1. Ta8Ru [I4/mmm]: DFT (PBEsol) volume per atom 17.1 Å³/atom
2. Nb3Mo3CoCu [R3]: r2SCAN meta-GGA DOS within ~0.4 eV of E_F 0.907 states/eV per atom, spin polarization near the Fermi level 12.96 %, largest local spin magnetic moment μ_spin 1.532 μ_B
3. WV2O6 [P42/mnm], Cr substituting for W, 1 in 4: DFT (PBEsol) DOS within ~0.4 eV of E_F 0.520 states/eV per atom, spin polarization near the Fermi level 53.27 %, M_tot per cell 15.26 μ_B, largest local spin magnetic moment μ_spin 2.297 μ_B
4. CsGeO6I [P312], neutral O monovacancy (VO), 27-atom cell, chemical potentials of the pure elements: r2SCAN+rVV10 (remark: doubtful: it includes the strain energy of another functional's geometry) energy of formation 1.74 eV
5. A15 Nb3Ir, W replacing Ir (WIr), 1 in every 8 substituted: r2SCAN+SOC (remark: doubtful) ΔE_sub 1.87 eV
6. (010) IrTe5 surface [C2/m], 8.1 Å thick film: r2SCAN meta-GGA work function Φ 4.92 eV
7. TaNbC2 [P4/nmm], neutral antisite Nb on the Ta sublattice (NbTa), calculated in a cell of 32 atoms: r2SCAN meta-GGA DOS within ~0.4 eV of E_F 0.326 states/eV per atom
8. (100) Sr2Ir2Sn surface [C2/c], 9.9 Å thick film: DFT-LDA (remark: doubtful: it includes the strain energy of another functional's geometry) surface energy 1.43 J/m^2
9. (11-20) Sr3NBi surface [P6_3/mmc], 14.5 Å thick film: r2SCAN meta-GGA calculated band gap 0.00 eV [experiment: bulk Sr3NBi (Pm-3m): band gap = 0.89 eV (powder, diffuse reflectance)]
10. full-Heusler ZrFe2Si, neutral Zr monovacancy (VZr), 32-atom cell, chemical potentials of the pure elements: SCAN (remark: doubtful: it includes the strain energy of another functional's geometry) energy of formation 3.74 eV
11. KTaO3 [Pm-3m]: DD-RSH-CAM calculated widest band gap in the vicinity of the Fermi level 4.213 eV, calculated electronic gap between occupied and empty levels 4.213 eV [experiment: band gap = 3.55 eV (295 K, spectroscopic ellipsometry)]
12. Sc4PdGa3 [Pmm2], neutral Sc-on-Ga antisite (site 2 of 3), 32-atom cell, from the pure elements: r2SCAN-L (remark: doubtful: it includes the strain energy of another functional's geometry) energy of formation 1.78 eV
13. (110) Li3NbO4 surface [Pmn2_1], 8.5 Å thick film: rev-vdW-DF2 IP 6.58 eV
14. Sc2BiO2 [I4/mmm]: MACE-MPA-0 (machine-learned potential) heat of formation -2.65 eV per atom
15. BaMgGe [P213], neutral Ba vacancy, 24-atom cell, from the pure elements: r2SCAN+D3(BJ)-ATM (remark: doubtful: it includes the strain energy of another functional's geometry) energy of formation 3.76 eV
16. Hf6ZnSn2, (10-10) slab, thickness t ≈ 13 Å (ordered-cell indices), Pb substitution at the outermost Sn sites: HSEsol calculated band gap 0.00 eV
17. YCuPb [P6_3mc]: r2SCAN meta-GGA DOS within ~0.2 eV of E_F 0.143 states/eV per atom
18. Ti4N3 [I4/mmm], (100) surface, 10.4 Å film: r2SCAN meta-GGA work function Φ 2.97 eV
19. Ca3Ga2Ge4 [C2/m]: PET-MAD-S 1.6 (machine-learned potential) (remark: without LO-TO splitting) highest-frequency Γ mode without LO–TO splitting 245 cm^-1
20. W2Mo2Ni [P1]: EAM (force field) volume per atom 15.2 Å³/atom
21. Mg3ScPt12 [P4/mmm], neutral Mg-on-Pt antisite (site 3 of 5), 32-atom cell, from the pure elements: r2SCAN meta-GGA energy of formation -0.70 eV
22. Rb2Sr4Bi2O9F [Cm], distant pair: DFT (PBEsol) (remark: doubtful: the cells may differ in a second way, such as a distortion that only some of them made, so their differences needn't come from the stated change) pair association energy (negative favors association) -1.468 eV
23. Pb8Se3Te5 [Pmm2], neutral Te vacancy (site 3 of 3), 32-atom cell, from the pure elements: DFT-LDA (remark: doubtful: it includes the strain energy of another functional's geometry) energy of formation 2.45 eV
24. La2BiSbTe2 [P-4m2], Pb replacing Bi (PbBi), 1 in every 4 substituted: r2SCAN meta-GGA lattice parameter a 4.472 Å, cell length c 9.676 Å, mean distance between the dopant and its 8 nearest neighbours 3.356 Å, relative change in volume per atom -0.219 %